{"compound": "monoclinic La2ZnSi (010)", "space_group": "P2_1/m, #11", "system": "8.2 Å thick film", "method": "vdW-DF3-opt1", "density of states within about 0.2 eV of the Fermi energy [states/eV per atom]": 1.042}
{"compound": "monoclinic Ti8PdSi2Sb4", "space_group": "C2, #5", "system": "Si(i)^{0}, 30 atoms per supercell", "method": "GGA-PBEsol", "remark": "doubtful: it relaxed to a cell whose proportions differ from the given one's by over 8%", "density of states within about 0.4 eV of the Fermi energy [states/eV per atom]": 0.748}
{"compound": "tetragonal Mo2VO6", "space_group": "P4_2/mnm, #136", "method": "HSE", "calculated band gap E_g [eV]": 0.00}
{"compound": "cubic Mg2RuH6 (111)", "space_group": "Fm-3m, #225", "system": "7.6 Å thick film", "method": "HSE", "calculated smallest valence-to-conduction band gap at the same k-point [eV]": 4.442}
{"compound": "orthorhombic Au2Al", "space_group": "Cmc2_1, #36", "system": "V(Au)^{0} (9-fold site), 36 atoms per supercell", "method": "GGA-PBEsol", "density of states within about 0.4 eV of the Fermi energy [states/eV per atom]": 0.295}
{"compound": "Fe6Co3Pt4Ni3", "space_group": "Cmmm", "system": "Ir substituting for Co (next to 8 Fe and 4 Pt), 1 in 6", "method": "GGA-PBEsol", "ΔE_sub [eV]": 0.07}
{"compound": "monoclinic CaOCl", "space_group": "C2/m, #12", "method": "r2SCAN0", "calculated band gap E_g [eV]": 6.25}
{"compound": "monoclinic HfTa2WC4", "space_group": "Cm, #8", "method": "PET-OMat-S (machine-learned potential)", "shear modulus (VRH average) [GPa]": 178.9, "VRH Young's modulus [GPa]": 447.4, "ω_max(Γ) of the simulation cell [cm⁻¹]": 681.4, "Poisson's ratio (Voigt–Reuss–Hill average)": 0.250, "longitudinal sound velocity v_l (polycrystalline) [km s⁻¹]": 6.153, "shear sound speed (polycrystalline) [km s⁻¹]": 3.553}
{"compound": "trigonal ZrSn3S6Se2", "space_group": "P3m1, #156", "method": "r2SCAN+rVV10", "calculated largest gap near E_F [eV]": 0.740, "calculated E_LUMO − E_HOMO [eV]": 0.740}
{"compound": "NaCoF3", "space_group": "Cmcm", "system": "(110) surface, 8.5 Å film", "method": "r²SCAN", "magnetic moment per atom [μ_B/atom]": 0.60}
{"compound": "cubic ZrPtNi4", "space_group": "F-43m, #216", "system": "V(Ni)^{0}, 24 atoms per supercell", "method": "HSE", "density of states within about 0.4 eV of the Fermi energy [states/eV per atom]": 0.371, "spin polarisation near the Fermi level [%]": -8.38, "net spin magnetic moment per cell [μB]": 8.088, "maximum site-projected spin moment [μB]": 0.829}
{"compound": "tetragonal Hf4SiP", "space_group": "P4/mcc, #124", "system": "Ta(Hf), 1 of 16 replaced", "method": "r²SCAN", "lattice parameter a [Å]": 6.411, "c-axis lattice parameter [Å]": 5.221, "average distance from the impurity site to the 15 nearest atoms [Å]": 3.113, "ΔV_atom/V_atom [%]": -0.971}
{"compound": "Co2PdNi2", "space_group": "I4/mmm", "system": "(110) surface, 3.6 Å film", "method": "r²SCAN", "magnetic moment per atom [μ_B/atom]": 1.20}
{"compound": "monoclinic Ba2CaAg2S4", "space_group": "C2/m, #12", "system": "V(Ag)^{0}, 36-atom supercell, referenced to the pure elements", "method": "GGA-PBEsol", "defect formation energy [eV]": 0.96}
{"compound": "NiAs-type PtSn", "space_group": "P63/mmc", "system": "Lu substituting for Pt, 1 in 16", "method": "SCAN+rVV10", "density of states within about 0.4 eV of the Fermi energy [states/eV per atom]": 0.399}
{"compound": "InBi", "space_group": "P4/nmm", "system": "(100) surface, 7.3 Å film", "method": "SevenNet-l3i5 (machine-learned potential)", "E_surf [J m-2]": 0.34}
{"compound": "rhombohedral Zr3O", "space_group": "R-3c, #167", "system": "Cl(O), 1 of 8 replaced", "method": "GGA-PBEsol", "density of states within about 0.4 eV of the Fermi energy [states/eV per atom]": 0.651}
{"compound": "hexagonal Cu10Sn3", "space_group": "P6_3/m, #176", "method": "WC", "remark": "doubtful: it includes the strain energy of another functional's geometry", "formation enthalpy [eV/atom]": 0.01}
{"compound": "monoclinic Ga2Al5N7", "space_group": "C2/m, #12", "method": "r²SCAN", "lattice parameter a [Å]": 9.152, "b lattice parameter [Å]": 4.090, "c-axis lattice parameter [Å]": 6.476}
{"compound": "orthorhombic LiTiNO", "space_group": "Pmmn, #59", "system": "V(N)^{0}, 32-atom supercell, referenced to the pure elements", "method": "HSE", "remark": "doubtful: it includes the strain energy of another functional's geometry", "defect formation energy [eV]": 2.94}
{"compound": "rhombohedral In2Ga5As6Sb", "space_group": "R3m, #160", "system": "O(i)^{0}, 42-atom supercell, referenced to the pure elements", "method": "GGA-PBEsol", "remark": "doubtful: it relaxed to a cell whose proportions differ from the given one's by over 8%", "defect formation energy [eV]": -0.97}
{"compound": "trigonal PdNi3GeSi", "space_group": "P3m1, #156", "system": "Pt(Pd), 1 of 6 replaced", "method": "r2SCAN+rVV10", "density of states within about 0.4 eV of the Fermi energy [states/eV per atom]": 0.480}
{"compound": "tetragonal LaMn2GeSi", "space_group": "I4mm, #107", "method": "HSE", "remark": "doubtful: it includes the strain energy of another functional's geometry", "formation enthalpy [eV/atom]": -0.34}
{"compound": "orthorhombic Fe7Co", "space_group": "Pmmm, #47", "system": "Ga(Co), 1 of 4 replaced", "method": "r²SCAN", "density of states within about 0.4 eV of the Fermi energy [states/eV per atom]": 0.577, "spin polarisation near the Fermi level [%]": -36.63, "net spin magnetic moment per cell [μB]": 76.6, "maximum site-projected spin moment [μB]": 2.676}
{"compound": "monoclinic Hf3TaSe8", "space_group": "P2/m, #10", "method": "MS-B86bl", "density of states within about 0.4 eV of the Fermi energy [states/eV per atom]": 0.276}
{"compound": "trigonal Li2PtBr6", "space_group": "P-31m, #162", "method": "MACE-MPA-0+D3(BJ) (machine-learned potential)", "remark": "without LO-TO splitting", "highest phonon wavenumber at q = 0 (without LO–TO splitting) [cm⁻¹]": 286}
{"compound": "NaBaHgBi", "space_group": "F-43m", "method": "PET-MAD-S 1.6+D3(BJ) (machine-learned potential)", "longitudinal sound velocity v_l (polycrystalline) [km s⁻¹]": 2.205, "shear sound speed (polycrystalline) [km s⁻¹]": 1.018, "Debye temperature (elastic) [K]": 106.5}
{"compound": "In3B2PAs4", "space_group": "Imm2", "system": "(010) surface, 7.6 Å film", "method": "r2SCAN+D4", "remark": "doubtful: it includes the strain energy of another functional's geometry", "E_surf [J m-2]": 0.63}
{"compound": "Mg4PtSi2", "space_group": "R-3m", "system": "(11-20) surface, 4.4 Å film", "method": "HSE", "density of states within about 0.2 eV of the Fermi energy [states/eV per atom]": 0.317}
{"compound": "orthorhombic In4GaAl2P7", "space_group": "Imm2, #44", "system": "Ga(Al)^{0} (site 1 of 2), 28 atoms per supercell", "method": "HSE", "average outward breathing displacement of the defect's nearest neighbours [Å]": 0.006, "maximum host-atom displacement Δr_max [Å]": 0.008}
{"compound": "tetragonal strontium titanium oxide", "method": "HISS", "calculated largest gap near E_F [eV]": 4.138, "calculated E_LUMO − E_HOMO [eV]": 4.138, "observed": "band gap 3.25 eV (perovskite, single crystal, 8 K, time-gated photoluminescence)"}
{"compound": "orthorhombic La5Pt2Sn", "space_group": "Fmmm, #69", "system": "Sr(La) (3-fold site), 1 of 20 replaced", "method": "r²SCAN", "lattice parameter a [Å]": 11.73, "b lattice parameter [Å]": 11.67, "c-axis lattice parameter [Å]": 14.04, "average distance from the impurity site to the 3 nearest atoms [Å]": 3.239, "ΔV_atom/V_atom [%]": 0.499}